Calculated properties

PET-OMAD-S (machine-learned potential) predicts that V2CrFe (Fm-3m, cubic) ([110]–[001] shear strain: +3%) has a total energy per atom referenced to zero strain of 2.458 meV per atom and a shearing stress (τ) of 2.274 GPa.
rVV10 gives YFeC2 (P4/nmm) a calculated electronic band gap of 0.00 eV.
r²SCAN gives Ba2IrO4 (I4/mmm, tetragonal) (+1.6% equibiaxial strain in (100)) a lattice constant c of 13.57 Å, a density of 8.054 g/cm^3, a ⟨dNN⟩ of 2.235 Å, a d_min(Ir–first shell) of 1.980 Å, a d_max from Ir to its first coordination shell of 2.074 Å and an εzz (z normal to the (100) plane) of -1.254 %. As measured, unstrained Ba2IrO4 (K2NiF4-type layered perovskite, tetragonal, I4/mmm) has a = 4.03, c = 13.333 Å.
HSE gives ScPtCuGa (F-43m, cubic) a DOS within ~0.2 eV of EF of 0.388 states/eV per atom and a mean magnitude of the group velocity on the Fermi surface of 7.300 10⁵ m/s.